We ran DFT (r2SCAN) on SnRh2 in Pnma, #62 and found that its volume is 16 Å³ per atom. In the lab, SnRh2 (Pnma) shows a volume of 15.94 Å³/atom (diffraction).

We ran r2SCAN+rVV10 on Zn2HgTe3 in Cc, #9 and found that its volume is 30 Å³ per atom.